According to HSE06, Ga2Si2O7 (C2/m) has a calculated energy gap of 5.7 eV.
At the PBEsol level, RhCu2 (P-62m) shows a frequency of the lowest Γ-point optical mode (negative values denote imaginary frequencies) of -40.90 1/cm.
According to HSE06, MgIrZn2 (I4/mmm) has a calculated energy gap of 0.0 eV.
At the SevenNet-0 (machine-learned potential) level, BaCuIn3 (Pm-3m) shows a bulk modulus K of 39 GPa.
According to PBEsol, Sc2ZrN3 (P-3m1) has an intrinsic resistivity at 300 K of 16 micro-ohm cm.
According to PET-OMat-S (machine-learned potential), SrMnF6 (R-3m) has a frequency of the lowest Γ-point optical mode (negative values denote imaginary frequencies) of 61.20 1/cm.
At the r2SCAN level, SrTeF6 (Fm-3m) shows a ΔHf of -2.9 eV/atom.
According to r2SCAN, BaCu2HfS4 (I222) (+2.4% uniaxial strain along [100], other dimensions held) has a nearest-neighbor distance averaged over all atoms of 2.359 Å, a min. Hf–1NN distance of 2.411 Å and a first-shell Hf bond distance (max.) of 2.411 Å.
According to HISS, TiTaRu2 (Cmcm) has a calculated energy gap of 0.0 eV.
According to PET-MAD-S 1.6 (machine-learned potential), SrSnZnSb2 (Cmc2_1) has a ΔHf of -0.5 eV/atom.
At the r2SCAN level, BaHfSb2O8 (C2/m) (cell parameters taken from BaHfAs2O8) (remark: doubtful: two programs disagree under PBEsol) shows a calculated direct band gap of 3.035 eV.
At the vdW-DF3-opt2 level, wurtzite cadmium(II) oxide shows a V/N of 17 Å³ per atom. As measured, CdO (Fm-3m) has a volume of 12.95 Å³/atom (diffraction).
At the PBEsol level, HfNbVN3 (Cm) shows an intrinsic resistivity at 300 K of 39 micro-ohm cm.
According to rSCAN, Ni2AuAg (Fm-3m) (cell parameters taken from Ni2AuSn) has a density of states within about 0.2 eV of the Fermi energy of 1.148 states/eV per atom, an average electron speed at the Fermi level of 2.297 10⁵ m/s, a spin polarisation of the electronic states near the Fermi level of -72.08 % and a maximum local spin moment of 0.408 Bohr magnetons.
According to PBEsol, Zr3Ru (Immm) has a bulk modulus K of 125 GPa.
At the LDA level, zinc-blende ZnSe ((110) in-plane biaxial strain of +2%, no out-of-plane cell relaxation) shows an energy relative to the unstrained structure of 7.874 meV per atom and a mean biaxial stress (tension positive) of 3.147 GPa.
According to PBEsol, silicon dioxide (I4_1/amd) has a calculated energy gap of 6.1 eV. When SiO2 (α-quartz, P3121) is measured, the band gap is 8.9 eV.
At the PBEsol level, ZrPt2In (Fm-3m) shows a second-order elastic constant C44 of 55.01 GPa and a Poisson's ratio νH in the Hill approximation of 0.435.
At the r2SCAN level, GeSi5 (P3m1) (pressurized to 1 GPa) shows a frequency of the lowest Γ-point optical mode (negative values denote imaginary frequencies) of 90.03 1/cm, an average lattice thermal conductivity at 300 K of 74.69 W/(m·K), a lattice thermal conductivity κ⊥ (normal to c) at 300 K of 84.20 W/(m·K), a κL along the c axis at 300 K of 55.69 W/(m·K) and an isotopically pure lattice thermal conductivity κ_pure at 300 K, averaged over x, y and z of 84.73 W/(m·K).
According to HISS, WRuNi2 (P4/mmm) has a frequency of the lowest Γ-point optical mode (negative values denote imaginary frequencies) of 124.2 1/cm.
According to r2SCAN, SnHf4O9 (C2) has a theoretical density of 7.253 g/cm3, a nearest-neighbor distance averaged over all atoms of 1.986 Å, a unit-cell edge length a of 8.127 Å, a lattice constant b of 11.83 Å, a cell length c of 5.399 Å and a lattice angle β of the conventional cell of 120.5 deg.
According to HSE06, ordered Cd0.8Hg0.2S0.2Se0.8 (R3m) (under biaxial strain of +1.6% in the (0001) plane) (remark: without LO-TO splitting) has a highest optical phonon frequency at Γ of 270 1/cm.
According to LDA, GaBrI2 (C2/m) (pressurized to 4.5 GPa) (remark: without LO-TO splitting) has a highest optical phonon frequency at Γ of 297 1/cm.
At the mBEEF level, Na2TiTeO6 (Fm-3m) shows a median energy of optical transitions of 6.667 eV.